| Crystal | Space group | System | Functional | Remark | Average volume per atom [Å^3/atom] | lab value |
|---|---|---|---|---|---|---|
| Ga5P3Se3 | Pmm2 | - | r2SCAN | - | 22.4 | - |
| SrCd<sub>2</sub>Br<sub>5</sub>Cl | Cm | - | PBEsol | - | 31.9 | - |
| moganite (silicon dioxide) | - | biaxially strained by -1.5% in the (100) plane | r2SCAN | - | 12.3 | unstrained SiO2 (C2/c): volume = 12.67 Å³/atom (298 K, diffraction) |
| In<sub>4</sub>BAs<sub>4</sub>Sb | R3m | - | PET-OMat-S (machine-learned potential) | - | 27.8 | - |
| Cu<sub>2</sub>TeF<sub>6</sub> | R-3 | - | LDA | - | 11.4 | - |
| MgAgCl<sub>3</sub> | R-3 | - | r2SCAN | - | 22.3 | - |
| B5P2AsBi2 | C2 | - | PBEsol | - | 14.9 | - |
| KIn<sub>2</sub>ClBr<sub>2</sub> | I4/mmm | - | r2SCAN | - | 35.0 | - |
| ilmenite-type nickel(II) titanate | - | under uniaxial strain of +3% in the [1-100] direction | r2SCAN+rVV10 | not the ground state | 10.0 | unstrained NiTiO3 (R-3): volume = 10.08 Å³/atom (diffraction) |
| TiNi<sub>5</sub>Sb | P4/mmm | - | PET-OMat-S (machine-learned potential) | - | 13.5 | - |
| zirconium triselenide | P2<sub>1</sub>/m | biaxially strained by +1.5% in the (001) plane | r2SCAN+D3(BJ) | - | 24.5 | unstrained ZrSe3 (P21/m): volume = 23.74 Å³/atom (diffraction) |
| ZrAg2In | F-43m | - | PET-OMAD-S (machine-learned potential) | - | 18.9 | - |
| Cs<sub>2</sub>LiInCl<sub>6</sub> | Fm-3m | at a pressure of 1 GPa | PET-MAD-S 1.6 (machine-learned potential) | - | 26.5 | Cs2LiInCl6 (R-3m) at ambient pressure: volume = 28.02 Å³/atom (diffraction) |
| Mg4LaSi3 | P4/mmm | - | LDA | - | 20.5 | - |
| Hf<sub>4</sub>CoAl | I422 | - | mBEEF | - | 18.2 | - |
| Ti<sub>2</sub>Mo<sub>2</sub>C<sub>3</sub> | I4/mmm | - | vdW-DF-cx | - | 11.3 | - |